DFT results

PBE run on YFe4Si2 (space group Pmn21, orthorhombic) finished: cell volume per atom = 14 Å^3/atom
AM05 run on Ca3SnS (space group Pm-3m, cubic) finished: cell volume per atom = 29 Å^3/atom
PET-OMat-S (machine-learned potential) run on HfZr3Ti2N6 (space group Cm, monoclinic), ε_biax = +1% in the (001) plane finished: cell volume per atom = 11 Å^3/atom
r2SCAN run on Ni3PtSi4 (space group Pm, monoclinic), uniaxial strain ε = -2.4% along [001] finished: cell volume per atom = 13 Å^3/atom
PBE run on zinc germanium nitride (space group R3m, rhombohedral) finished: cell volume per atom = 12 Å^3/atom; vs experiment: ZnGeN2 (Pna21): volume = 11.40 Å³/atom (diffraction)
MACE-MPA-0+D3(BJ) (machine-learned potential) run on BiSb3SeTe5 (space group Cm, monoclinic) finished: cell volume per atom = 30 Å^3/atom
PBE run on α-germanium(IV) nitride finished: cell volume per atom = 13 Å^3/atom
EAM (force field) run on Ni4Ti3Al (space group Im-3m) finished: cell volume per atom = 14 Å^3/atom
MACE-MPA-0+D3(BJ) (machine-learned potential) run on CSi3O8 (space group C2) finished: cell volume per atom = 12 Å^3/atom
PBEsol run on zirconium(IV) sulfide (space group P21/c, monoclinic) finished: cell volume per atom = 20 Å^3/atom
PBEsol run on Au2ZnSnS4 (space group I-42m, tetragonal) finished: cell volume per atom = 22 Å^3/atom
rigid-ion Morse (force field) run on SnTi3O8 (space group Cmmm) finished: cell volume per atom = 11 Å^3/atom
PBEsol run on CuSbTeSe (space group R3m) finished: cell volume per atom = 25 Å^3/atom
rigid-ion Morse (force field) run on BaCaCu4O4 (space group I-4m2, tetragonal) (remark: doubtful: it relaxed to a cell whose proportions differ from the given one's by over 8%) finished: cell volume per atom = 14 Å^3/atom
MACE-MPA-0 (machine-learned potential) run on potassium hexabromoosmate(IV) (space group Fm-3m, cubic) finished: cell volume per atom = 34 Å^3/atom; vs experiment: volume = 30.35 Å³/atom (diffraction)
PBEsol run on InB3N2As2 (space group R3m), at 4 GPa finished: cell volume per atom = 12 Å^3/atom
MACE-MPA-0 (machine-learned potential) run on Ba2PdO3 (space group Immm), -1.5% biaxial strain in the (001) plane finished: cell volume per atom = 18 Å^3/atom; vs experiment: unstrained Ba2PdO3 (Immm): volume = 17.39 Å³/atom (diffraction)
PBEsol run on Ga2NSb (space group R3m) finished: cell volume per atom = 18 Å^3/atom
MACE-MPA-0 (machine-learned potential) run on Ag4AsF (space group R-3m, rhombohedral), pressure: 5 GPa finished: cell volume per atom = 17 Å^3/atom
EAM (force field) run on CuAl3 (space group Cmmm, orthorhombic) finished: cell volume per atom = 14 Å^3/atom
PBEsol run on Ruddlesden-Popper barium orthostannate, ε_biax = +1.5% in the (001) plane finished: cell volume per atom = 17 Å^3/atom; vs experiment: unstrained Ba2SnO4 (I4/mmm): volume = 16.17 Å³/atom (diffraction)
PET-OMat-S (machine-learned potential) run on Cs2AgAsCl6 (space group P4/mmm, tetragonal), pressure: 6 GPa finished: cell volume per atom = 25 Å^3/atom
MACE-MPA-0+D3(BJ) (machine-learned potential) run on silver sulphide (space group Cmcm, orthorhombic) (remark: doubtful: it relaxed to a cell whose proportions differ from the given one's by over 8%) finished: cell volume per atom = 19 Å^3/atom; vs experiment: Ag2S (P21/c): volume = 18.93 Å³/atom (diffraction)
PBE run on cadmium tin phosphide (space group P3m1, trigonal) finished: cell volume per atom = 27 Å^3/atom